First-principles data

Calculations on Ba<sub>2</sub>CoB<sub>6</sub>O<sub>12</sub> (R-3) with PET-OMat-S (machine-learned potential) yield a volume of 12.0 Å³/atom. When it is measured, the volume is 11.51 Å³/atom (diffraction).

Calculations on AgInPb<sub>2</sub> (P-6m2) with MACE-MPA-0 (machine-learned potential) yield a shear modulus (Hill average) of 5.78 GPa, a Young's modulus (Hill average) of 16.45 GPa, an elastic constant C11 of 39.65 GPa, an elastic constant C12 of 35.59 GPa, an elastic constant C13 of 29.38 GPa and an elastic constant C33 of 50.52 GPa.

Calculations on HfW<sub>2</sub>Ti<sub>5</sub>C<sub>8</sub> (C2/m) (+3.38% shear strain between [010] and [001]) with PET-OMat-S (machine-learned potential) yield an energy relative to the unstrained cell of 7.005 meV/atom and a shear stress of 6.274 GPa.

With HSEsol, we obtain for ScN (P-6m2) a calculated smallest direct gap of 0.844 eV. In experiments on ScN (rock-salt, Fm-3m), the smallest direct gap is 2.1 eV.

With optB88-vdW, we obtain for tetragonal ZrO<sub>2</sub> a volume of 11.4 Å³/atom. As measured, it has a volume of 11.16 Å³/atom (diffraction).

With DFT (LDA), we obtain for YSc<sub>2</sub>GaN<sub>4</sub> (P4/mmm) a shear modulus (Hill average) of 134.7 GPa, a Young's modulus (Hill average) of 330.4 GPa, an elastic constant C11 of 372.7 GPa, an elastic constant C12 of 79.11 GPa, an elastic constant C13 of 128.2 GPa and an elastic constant C33 of 404.2 GPa.

With DFT (PBE), we obtain for In2GaAsSb2 (P3m1) (at 6 GPa) a change in volume of -10.35 %.

With DFT (LDA), we obtain for Fe3Ni (Fm-3m) (at 9 GPa) a density of states within about 0.2 eV of the Fermi level of 1.345 states/eV per atom, a mean Fermi velocity of 1.826 10⁵ m/s, a spin polarisation near the Fermi level of -53.34 % and a largest spin moment on one atom of 2.520 μB.

Calculations on ilmenite KSbO<sub>3</sub> (+4.5% shear strain between [0001] and [11-20]) with HSE06+D3(BJ)-ATM yield a calculated band gap of 4.20 eV.

Calculations on ordered In<sub>0.75</sub>Al<sub>0.25</sub>As (Cc) with DFT (LDA) (remark: doubtful: the gap is so narrow that the bands may be crossed or inverted) yield a calculated band gap of 0.14 eV.

Calculations on PbCaHf<sub>2</sub>O<sub>6</sub> (I-42m) with DFT (PBE) yield a volume of 13.6 Å³/atom.

With PET-OMat-S (machine-learned potential), we obtain for PbGa2O4 (Cc) (+0.75% biaxial strain in the (001) plane) a volume of 16.0 Å³/atom. Measurements on unstrained PbGa2O4 (P1) find a volume of 15.07 Å³/atom (diffraction).